[PET-MAD-S 1.6 (machine-learned potential)] cubic As1 K1 Na1 Rb1 (F-43m): mean atomic volume = 33.4 Å^3/atom
[HSE06 hybrid DFT] trigonal Al1 N6 W5 (P3m1): mean atomic volume = 11.4 Å^3/atom
[GGA-PBEsol] tetragonal Ag3 La4 Zn1 (P4/mmm): mean atomic volume = 26.1 Å^3/atom
[r2SCAN+rVV10] rhombohedral La2 Ni1 Te1 (R-3m): mean atomic volume = 29.4 Å^3/atom
[r2SCAN meta-GGA] rhombohedral Fe1 K1 La2 O6 (R-3): mean atomic volume = 14.1 Å^3/atom
[PET-MAD-S 1.6 (machine-learned potential)] tetragonal Cu1 Pt4 (I4/m), -1.6% biaxial strain parallel to (001): mean atomic volume = 14.5 Å^3/atom
[DFT-LDA] rhombohedral B2 Ge1 Mg1 O6 (R-3), +4.5% biaxial strain parallel to (11-20): mean atomic volume = 9.1 Å^3/atom
[PET-MAD-S 1.6 (machine-learned potential)] Li2PbGeS3Se (Cm), -2% biaxial strain in the (010) plane: mean atomic volume = 21.3 Å^3/atom
[GGA-PBEsol] orthorhombic ordered MgS0.2Se0.8 (Immm), P = 6 GPa: mean atomic volume = 18.2 Å^3/atom
[GAM] MgNiP (P-6m2): mean atomic volume = 14.7 Å^3/atom
[HSE06 hybrid DFT] PbGe2Si2 (Imm2): mean atomic volume = 24.7 Å^3/atom
[HSE06 hybrid DFT] orthorhombic Li1 Na2 O9 (Imm2): mean atomic volume = 12.0 Å^3/atom
[vdW-DF-cx] orthorhombic ordered Mg0.25Zn0.75O (Cmmm), under uniaxial strain of -1.6% in the [100] direction: mean atomic volume = 9.7 Å^3/atom
[r2SCAN meta-GGA] alpha-elemental tin: mean atomic volume = 35.4 Å^3/atom; vs experiment: volume = 34.19 Å³/atom (diffraction)
[rev-vdW-DF2] L12 tantalum trialuminide: mean atomic volume = 15.8 Å^3/atom; vs experiment: TaAl3 (I4/mmm): volume = 15.75 Å³/atom (293 K, diffraction)
[r2SCAN meta-GGA] tetragonal As1 Au1 In2 Te2 (I-4m2): mean atomic volume = 31.7 Å^3/atom
[GGA-PBEsol] tetragonal gallium orthoniobate (GaNbO4) (I-4): mean atomic volume = 24.9 Å^3/atom; vs experiment: GaNbO4 (C2): volume = 12.59 Å³/atom (diffraction)
[r2SCAN meta-GGA] tetragonal ordered In0.75Al0.25P (I-42m): mean atomic volume = 24.3 Å^3/atom
[DFT-LDA] cubic Pt1 Ta1 Ti1 W1 (F-43m): mean atomic volume = 15.5 Å^3/atom
[GGA-PBEsol] monoclinic C3 Mo1 Nb1 W1 (Cm): mean atomic volume = 10.6 Å^3/atom
[r2SCAN+D3(BJ)-ATM] chalcopyrite CuGaSe2 (I-42d): mean atomic volume = 21.5 Å^3/atom; vs experiment: volume = 21.76 Å³/atom (293 K, diffraction)
[SCAN+rVV10] monoclinic Bi1 Sb1 Se1 Te2 (P2/m): mean atomic volume = 31.8 Å^3/atom
[SCAN] tetragonal Ir2 V1 W1 (P4/mmm): mean atomic volume = 13.8 Å^3/atom
[vdW-DF] orthorhombic Br2 I1 K2 Na1 (Immm): mean atomic volume = 37.0 Å^3/atom